{"formula": "rock-salt ScS", "sg": "Fm-3m", "measured": "band gap = 0 eV (a metal, no gap)", "xc": "HSE", "calculated energy band gap [eV]": 0.0}
{"formula": "orthorhombic intermetallic MnPdPt3Zn3", "sg": "Pmmm", "xc": "GGA-PBEsol", "calculated energy band gap [eV]": 0.0}
{"formula": "scandium niobium germanide ScNbGe", "case": "(001) slab, ~7 Å thick, indexed on the ordered crystal's axes", "xc": "GGA-PBEsol", "calculated energy band gap [eV]": 0.0}
{"formula": "intermetallic YAgSn", "case": "(10-10) slab, thickness of about 8 Å, with substitution of the outermost Ag by Cd", "xc": "GGA-PBEsol", "calculated energy band gap [eV]": 0.0}
{"formula": "tetragonal intermetallic BaIr2GaSn", "sg": "P4/nmm", "xc": "WC", "calculated energy band gap [eV]": 0.0}
{"formula": "Y5Bi4Se", "sg": "I4/m", "case": "(110) surface, 20.6 Å film", "xc": "vdW-DF2", "calculated energy band gap [eV]": 0.0}
{"formula": "tetragonal barium cobalt boride BaCo2B2(101)", "sg": "I4/mmm", "case": "13.7 Å slab", "xc": "HSE", "calculated energy band gap [eV]": 0.0}
{"formula": "orthorhombic intermetallic FeCoNi6", "sg": "Cmcm", "xc": "GGA-PBEsol", "calculated energy band gap [eV]": 0.0}
{"formula": "hexagonal intermetallic HfCuZn", "sg": "P-62m", "xc": "HSE", "calculated energy band gap [eV]": 0.0}
{"formula": "K2AgSb", "sg": "Cmcm", "xc": "SOGGA", "calculated energy band gap [eV]": 1.1}
{"formula": "intermetallic PdGa3", "case": "(100) slab, thickness of about 8 Å, with substitution of the outermost Ga by Al", "xc": "r²SCAN", "calculated energy band gap [eV]": 0.0}
{"formula": "orthorhombic SnSi2Ge3(110)", "sg": "Cmc2_1", "case": "H-passivated thin film, t = 7.9 Å", "xc": "HSE12s", "calculated energy band gap [eV]": 2.0}
{"formula": "monoclinic Ta3NbSe3S3", "sg": "Pm", "xc": "GGA-PBEsol", "calculated energy band gap [eV]": 0.0}
{"formula": "orthorhombic bismuth aluminum oxide BiAlO3", "sg": "Pcca", "xc": "LDA", "calculated energy band gap [eV]": 2.3}
{"formula": "Rb2InBiI6", "sg": "Fm-3m", "xc": "B3PW91", "calculated energy band gap [eV]": 1.2}
{"formula": "monoclinic rubidium telluride Rb2Te5(110)", "sg": "C2/m", "case": "20.2 Å slab", "xc": "sX-LDA", "calculated energy band gap [eV]": 0.9}
{"formula": "orthorhombic tantalum tin selenide Ta2SnSe4(100)", "sg": "Imm2", "case": "5.1 Å slab", "xc": "HSE", "calculated energy band gap [eV]": 0.0}
{"formula": "orthorhombic intermetallic Fe3Ni3Pt8In2", "sg": "Fmm2", "xc": "OFR2", "calculated energy band gap [eV]": 0.0}
{"formula": "BaCu2P2", "sg": "P4/nmm", "case": "(100) surface, 8.5 Å film", "xc": "EV93", "calculated energy band gap [eV]": 0.0}
{"formula": "monoclinic intermetallic Ti4CoAl3(010)", "sg": "Cm", "case": "6.0 Å slab", "xc": "LDA", "calculated energy band gap [eV]": 0.0}
{"formula": "tetragonal intermetallic CuIn(100)", "sg": "I4/m", "case": "4.7 Å slab", "xc": "HISS", "calculated energy band gap [eV]": 0.0}
{"formula": "monoclinic Pt2SSe3", "sg": "P2_1/m", "xc": "r2SCAN+D3(BJ)", "remark": "doubtful: the gap is so narrow that the bands may be crossed or inverted", "calculated energy band gap [eV]": 0.0}
{"formula": "Ga5PAs2Sb2", "sg": "Cm", "case": "(010) surface, 4.1 Å film", "xc": "HISS", "calculated energy band gap [eV]": 2.3}
{"formula": "monoclinic GaB2As3", "sg": "Cm", "xc": "WC", "calculated energy band gap [eV]": 0.5}